Calculated properties

* xenotime YPO4 [I41/amd], (100) surface: band alignment in G0W0 (on r2SCAN's bands) ionisation energy by G0W0 at the most stable face 9.71 eV, electron affinity by G0W0 at the most stable face 0.42 eV
* Y5Ir3 [P4/ncc]: DFT-r2SCAN density 8.97 g/cm³, energy above competing phases -34 meV/atom, cohesive energy 6.08 eV/atom, states at Fermi level 0.64 per eV per atom
* Ta2N [P-31m], (11-21) surface: RPBE adsorption energy of N by RPBE -2.40 eV
* Zr4SiN2 [Cmcm, orthorhombic], (001) surface: DFT-PBEsol surface energy 2.17 J/m²
* CaGaO(BO3) [Ccc2, orthorhombic], gap: HSE06, wavelength: 589, thickness: 500: r2SCAN with independent particles and HSE06's gap, where absorption reaches 1 per μm (remark: by direct transitions alone, 0.21 eV above the indirect gap) photon energy at which absorption reaches 1 per μm 6.05 eV
* Os2Pt [Cmcm, orthorhombic]: DFT-r2SCAN volume 14.5 Å³ per atom
* HfTaC [Pnma, orthorhombic], (011) surface: DFT-r2SCAN surface energy 2.59 J/m²
* Mg2ZnP2 [P3m1, trigonal], temperature: melting, phases: both: ab initio molecular dynamics (r2SCAN, at a learned potential's melting point) volume of the crystal at the calculated melting point, by ab initio dynamics 19.92 Å³ per atom
* YPdGa2 [Cmcm, orthorhombic], (010) surface: r2SCAN+rVV10 work function 3.45 eV
* KPd2 [Fd-3m, cubic], (100) surface: DFT-r2SCAN surface energy 0.84 J/m²
* defect spinel Zn2Ti3O8: DFT-r2SCAN density 4.55 g/cm³, energy above competing phases -12 meV/atom, cohesive energy 5.88 eV/atom [experiment: density 4.52 g/cm³ (ordered spinel, X-ray density)]
* Y2OsC2 [Pnma, orthorhombic]: DFT-r2SCAN elongation of the equilibrium shape 1.12, flatness of the equilibrium shape 1.01, share of the equilibrium shape on its main form of face 33 %, mean surface energy of the equilibrium shape 1.545 J/m², formation energy of a 5 nm particle -0.293 eV per atom, sphericity of the equilibrium shape 0.92
* Li2GeO3 [Cmc21]: DFT-HSE06 calculated band gap 5.60 eV [experiment: optical gap 6.0 eV]
* Sc5GeTe5 [C2/m, monoclinic]: r2SCAN+rVV10 energy of formation -1.35 eV per atom
* B1 LiBr: DFT-r2SCAN calculated band gap 5.87 eV [experiment: band gap 7.6 eV (NaCl structure)]
* V6ReGa [Pm-3, cubic], (211) surface: DFT-r2SCAN work function 4.23 eV
* (NH3OH)2C4O4N10·H2O [P21, monoclinic]: r2SCAN+rVV10 depth of the self-trapped hole's level 1.96 eV, hole self-trapping energy 0.91 eV
* CaMgPb [Pnma]: DFT-r2SCAN calculated band gap 0.00 eV
* Cu4ZnP10 [R3m, rhombohedral]: DFT-r2SCAN net moment 0.00 μB per atom
* weberite-type Ca2Sb2O7: r2SCAN+rVV10 volume 12.6 Å³ per atom [experiment: Ca2Sb2O7 (Fd-3m): volume 12.27 Å³/atom (diffraction)]
* K2ReF8 [Pnma, orthorhombic]: r2SCAN+rVV10 (remark: the magnetic order is undecided) largest atomic moment 0.48 μB, magnetisation 0.08 T, lead of parallel spins over the best other order 0.0 meV per magnetic atom
* HfGe15Te8Se8 [P1, triclinic], (10-1) surface: DFT-r2SCAN surface energy 0.19 J/m²
* Rb3Ca2F7 [I4/mmm, tetragonal]: DD-r2SCANH with spin-orbit coupling excess of the least direct gap over the band gap by DD-r2SCANH 0.05 eV
* AgCuInGaTe4 [I-4, tetragonal]: r2SCAN+rVV10 volume 30.0 Å³ per atom
* Gd3MgRu2 [P4/mmm, tetragonal]: DFT-r2SCAN volume 23.1 Å³ per atom
* AgGeSiP3 [Cm, monoclinic], start: HSE06: GW (G0W0 from HSE06) calculated band gap 0.50 eV
* Ti3Ag2 [I4/mmm, tetragonal], (001) surface: DFT-r2SCAN work function 3.62 eV
* Sr2InTaO6 [I4/m, tetragonal]: derived from HSE06, and from the study of doping limits (r2SCAN, against HSE06's band edges) span between the two doping limits 2.37 eV
* EuGaSi [P-6m2, hexagonal]: DFT-r2SCAN net moment 0.00 μB per atom
* Sr16LaSc31O64 [Cm, monoclinic]: DFT-HSE06 calculated band gap 4.46 eV
* CaAgF4 [I4/mcm, tetragonal]: DFT-r2SCAN density 4.54 g/cm³, energy above competing phases -12 meV/atom, cohesive energy 4.21 eV/atom
* Bi2MgO5 [Pbca, orthorhombic]: DFT-HSE06 calculated band gap 1.83 eV